Calculations on Pd2S3Br [C2/m] with DFT-HSE06 yield a calculated electronic band gap of 1.02 eV.
With DFT-HSE06, we obtain for double perovskite La2MgSnO6 a calculated electronic band gap of 5.78 eV.
With DFT-PBE, we obtain for tetragonal Mo2CrP [#121] a calculated electronic band gap of 0.00 eV.
Calculations on Cd4Ga3Al5S16 [I-4] with DD-r2SCANH with spin-orbit coupling yield a calculated electronic band gap of 4.51 eV.
With r2SCAN+rVV10, we obtain for tetragonal Cs2CuPdF6 [#139] a calculated electronic band gap of 1.11 eV.
Calculations on Cs2NaSb7 [P1] with HSEsol yield a calculated electronic band gap of 1.12 eV.
As measured, CuFeS2 (I-42d) has a band gap of 0.53 eV. With DFT-r2SCAN, we obtain for triclinic CuFeS2 [#2] a calculated electronic band gap of 0.73 eV.
With DFT-HSE06, we obtain for tetragonal LiZnAl4As5 [#82] a calculated electronic band gap of 1.93 eV.